Calculated properties

r²SCAN gives a Cl_S center (8-fold site) in CsCu4S3 (space group P4/mmm, No. 123) (with 16.7% chlorine) a cell parameter a of 3.989 angstrom, a lattice parameter c of 9.947 angstrom, an avg. dopant–NN distance (8 neighbors) of 2.757 angstrom and a relative change in volume per atom of 4.943 %. OFR2 gives a (110)-oriented TaCoCuAl surface (space group F-43m, No. 216) (8.4 Å thick) (remark: doubtful: it includes the strain energy of another functional's geometry) a surface formation energy of 2.26 J/m2. PET-OMAD-S (machine-learned potential) predicts that a (110)-oriented MgGeN2 surface (space group I-42d, No. 122) (5.0 Å thick) has a surface formation energy of 1.84 J/m2. HSE06 gives Ag substituting for Sc in Sc4C3 (space group I-43d) (1 in 16) (remark: doubtful: it includes the strain energy of another functional's geometry) a substitution energy E_sub of 4.82 eV. AK13 predicts that Cu3P2O8 (space group R3, No. 146) (remark: not the ground state) has a maximum site-projected spin moment of 0.673 μ_B. When Cu3P2O8 (P-1) is measured, the ordered moment is 0.68 μB (for Cu). r²SCAN predicts that Sb substituting for P in MgPt5P (space group P4/mmm) (1 in 4) has a density of states within about 0.4 eV of the Fermi energy of 0.401 states/eV per atom. GGA-PBEsol predicts that the (101) surface of Zr4RuRh (space group P4/mmm) (9.4 Å film) has an E_vac − E_F of 3.09 eV. LDA predicts that a Te_Sn× center in a sheet of Sn2TeSe6 (calculated in a cell of 27 atoms) has an ionization potential (IP) of 5.82 eV. r²SCAN predicts that a (010)-oriented AuNi3Sn3 surface (space group Cm, No. 8) (8.0 Å thick) has an E_vac − E_F of 4.56 eV. HSE06 predicts that a (10-10)-oriented Ta2Fe3Co surface (space group P63/mmc, No. 194) (8.1 Å thick) has a density of states within about 0.2 eV of the Fermi energy of 0.473 states/eV per atom, a spin polarization around the Fermi energy of -17.09 % and a maximum site-projected spin moment of 3.331 μ_B. MACE-MPA-0 (machine-learned potential) gives Ag6Al (space group R-3, No. 148) a G_VRH of 21.21 GPa, a modulus of elasticity (Hill average) of 58.56 GPa, an elastic constant C11 of 121.2 GPa, an elastic constant C12 of 66.44 GPa, an elastic constant C13 of 56.31 GPa and an elastic constant C33 of 136.1 GPa. r²SCAN gives the (110) surface of Co2PdAl3 (space group P4/mmm) (5.9 Å film) an E_vac − E_F of 4.88 eV. r2SCAN+SOC gives a neutral V-on-W antisite in VW (space group Fd-3m) (32-atom cell, V-rich) (remark: doubtful: it includes the strain energy of another functional's geometry) a formation energy of 0.06 eV. GGA-PBEsol predicts that Se substituting for Te in Cu3NiTe4 (space group P-43m) (1 in 16) has a density of states within about 0.4 eV of the Fermi energy of 0.686 states/eV per atom. LDA predicts that the (11-20) surface of Hf2AlC MAX phase (space group P63/mmc) (8.1 Å film) has a density of states within about 0.2 eV of the Fermi energy of 0.692 states/eV per atom. PET-MAD-S 1.6 (machine-learned potential) gives V3SiC (space group Cmcm, No. 63) (remark: without LO-TO splitting) a top zone-centre optical mode of 734 cm-1.